Calculated properties

We ran r²SCAN on a Co2VTiSi2(100) slab [Pmn21] (7.2 Å film) and found that its work function φ is 4.60 eV.
We ran GGA-PBEsol on a SnCuAg2(010) slab [P21/m] (9.1 Å film) and found that its work function φ is 4.60 eV.
We ran GGA-PBEsol on a PtTiSi2(100) slab [Pmn21] (8.1 Å film) and found that its work function φ is 4.45 eV.
When a CuAl(001) slab [Pmmn] (10.3 Å film) is calculated with r²SCAN, the work function φ is 4.28 eV.
When I substituting for S (3-fold site) in a sheet of Bi4S3Te3 (1 in 6) is calculated with GGA-PBE (remark: doubtful), the work function φ is 4.49 eV.
When the (0001) surface of trigonal Te [P3121] (21.8 Å film) is calculated with r2SCAN+D4, the work function φ is 4.88 eV. Experiment gives Te (hexagonal, P3121) a work function of 4.95 eV.
We ran rVV10 on a RuMo(11-20) slab [P-6m2] (9.6 Å film) and found that its work function φ is 4.57 eV.
When a 2D slab of 3R-niobium diselenide (3 layers) is calculated with PBE+D3(BJ), the work function φ is 5.57 eV. Experimentally, NbSe2 (P63/mmc) has a work function of 5.9 eV.
We ran GGA-PBE on the (001) surface of CrB-type CaSi [Cmcm] (3.9 Å film) and found that its work function φ is 2.81 eV.
When a film, in (110) orientation, of FeNi (about 9 Å thick ({100} on the underlying cubic axes), with Ru for the outermost Fe) is calculated with optB86b-vdW, the work function φ is 5.05 eV.
We ran r²SCAN on a Co2SrAs2(101) slab [I4/mmm] (7.4 Å film) and found that its work function φ is 4.02 eV.
When a niobium metal(111) slab (12.3 Å film) is calculated with r²SCAN, the work function φ is 3.80 eV. Measurements on it find a work function of 4.36 eV (bcc, single crystal, (111) face).
When a Sn3CuAu2(10-10) slab [P-3m1] (3.7 Å film) is calculated with GGA-PBEsol, the work function φ is 4.44 eV.
When the (010) surface of W3Ge2Si4 [C2/m] (4.6 Å film) is calculated with RPBE, the work function φ is 4.45 eV.
We ran PBEsol+D3 on a 2D slab of GaTlSeTe [R3m] (3 layers) (remark: doubtful) and found that its work function φ is 3.93 eV.
We ran GGA-PBEsol on a Fe2CsSiAs(100) slab [I4mm] (3.7 Å film) and found that its work function φ is 4.04 eV.
When a 2D slab of ZnGeSb2 [P-4m2] (2 layers) is calculated with vdW-DF-cx, the work function φ is 4.38 eV.
When an AlSrSi(11-20) slab [P-6m2] (6.4 Å film) is calculated with r2SCAN+D4 (remark: doubtful), the work function φ is 3.54 eV.
We ran r²SCAN on a C40 niobium disilicide(0001) slab [P6422] (11.0 Å film) and found that its work function φ is 4.06 eV. As measured, NbSi2 (P6222) has a work function of 4.2 eV.
When a L10 ZnPt(110) slab [P4/mmm] (14.2 Å film) is calculated with revPBE, the work function φ is 4.53 eV.
We ran optB88-vdW on a Co3PtPd2O6(100) slab [C2/m] (6.3 Å film) and found that its work function φ is 5.47 eV.
We ran GGA-PBE on the (110) surface of Fe2CoPd [P4/mmm] (5.8 Å film) and found that its work function φ is 4.70 eV.
We ran GGA-PBEsol on an AlCu3(010) slab [P21/m] (8.1 Å film) and found that its work function φ is 4.46 eV.
When a B19 AuTi(110) slab [Pmma] (6.1 Å film) is calculated with GGA-PBEsol, the work function φ is 4.15 eV.